Computed values

According to GGA-PBE, M-type LuTaO4 in No. 15 (ε_biax = -1.5% in the (010) plane) has a calculated bandgap energy of 4.0 eV.
At the r²SCAN level, Pb3ZrHf2O9 in No. 123 shows a ρ of 9.517 g/cm³, a nearest-neighbor distance averaged over all atoms of 2.232 Å, a lattice parameter a of 4.132 Å, a length of lattice vector c of 12.40 Å and an average distance from the Hf site to its 6 nearest neighbors of 2.063 Å.
According to GGA-PBEsol, FeCoB2 in Pmn21 (+3% uniaxial strain along [010], other dimensions held) has a net magnetic moment μ of 0.3 Bohr magnetons per atom.
At the SevenNet-l3i5 (machine-learned potential) level, orthorhombic perovskite KNbO3 shows an atomic volume of 14 A^3/atom. Experiment gives it a volume of 12.94 Å³/atom (diffraction).
According to GGA-PBEsol, delafossite CuInO2 in R-3m (-0.8% biaxial strain in the (11-20) plane) has an atomic volume of 14 A^3/atom. Measurements on unstrained CuInO2 (R-3m) find a volume of 13.60 Å³/atom (diffraction).
At the GGA-PBEsol level, Co2Pt3PdSi3 in Amm2 (+2.25% uniaxial strain along [100]) (remark: doubtful) shows a length of lattice vector b of 10.92 Å, a length of lattice vector c of 6.244 Å, a shortest Pd–neighbor distance in the first coordination shell of 2.342 Å, a d_max from Pd to its first coordination shell of 2.390 Å and a ⟨ε⊥⟩ of -0.858 %.
At the LDA level, Pt2ZnSe3 in No. 164 shows a formation energy of -0.4 eV per atom.
According to PET-OMat-S (machine-learned potential), NiCuZn2 in No. 47 (remark: without LO-TO splitting) has a top zone-centre optical mode of 234 1/cm.
At the GGA-PBEsol level, GaAl2As2Bi in P3m1 (remark: without LO-TO splitting) shows a top zone-centre optical mode of 356 1/cm.
According to HSE06, PbCdTe2 in No. 156 (under an applied pressure of 0.5 GPa) has a calculated bandgap energy of 1.0 eV.
At the LAK level, HfSnNO in R3m shows an electronic DOS in a window of about ±0.2 eV centered on the Fermi energy of 0.109 states/eV per atom.
At the HSE06 level, YScAlN3 in P3m1 (-2.4% biaxial strain in the (10-10) plane) shows a calculated min. direct gap of 2.463 eV.
At the GGA-PBE level, Mn2Fe3Ni5 in No. 10 (ε_biax = -1.5% in the (001) plane) shows a d_max from Ni to its first coordination shell of 2.565 Å and a strain component in the direction normal to (001) of 1.224 %.
At the PET-OMat-S (machine-learned potential) level, CdMnS2 in No. 8 (remark: without LO-TO splitting) shows a top zone-centre optical mode of 289 1/cm.
At the LDA level, Al3As2Sb in No. 44 (ε_[100] = +1.6%, uniaxial) shows a strain energy of 1.919 meV/atom and a stress along the uniaxial loading direction (positive for tension) of 1.576 GPa.
According to HSE06@PBE, BiGaO3 in No. 140 has a calculated bandgap energy of 2.5 eV.
According to GGA-PBE, Sr2HfTiO6 in No. 38 (ε_biax = +1.5% in the (001) plane) (remark: doubtful) has a direction-averaged hole mass mh (harmonic mean) of 1.373 m₀.
According to GGA-PBE, Mg2TiMnO6 in No. 123 (remark: not the ground state) has a ρ of 3.818 g/cm³, a nearest-neighbor distance averaged over all atoms of 2.006 Å, a lattice parameter a of 3.780 Å, a length of lattice vector c of 7.532 Å and an average distance from the Mg site to its 12 nearest neighbors of 2.671 Å.
According to rSCAN, Sn2ZrTiO6 in No. 38 has an average electron effective mass of 0.33 m₀.
According to GGA-PBE, CaHfCo5Ni5 in No. 35 (remark: doubtful: it includes the strain energy of another functional's geometry) has a formation energy of 0.0 eV per atom.
At the LDA level, In2GaAsSb2 in No. 156 (under an applied pressure of 6 GPa) shows a lowest ω_opt(Γ) (< 0 if imaginary) of 24.83 1/cm.
According to PBE0, wurtzite LiF has a calculated bandgap energy of 10.7 eV. Experimentally, LiF (Fm-3m) has a band gap of 13.7 eV (single crystal, optical absorption).
According to PET-MAD-S 1.6 (machine-learned potential), W2GeSi3 in No. 8 has an atomic volume of 14 A^3/atom.
At the GGA-PBEsol level, NbRu3O8 in No. 65 (under an applied pressure of 6 GPa) shows a calculated bandgap energy of 0.0 eV.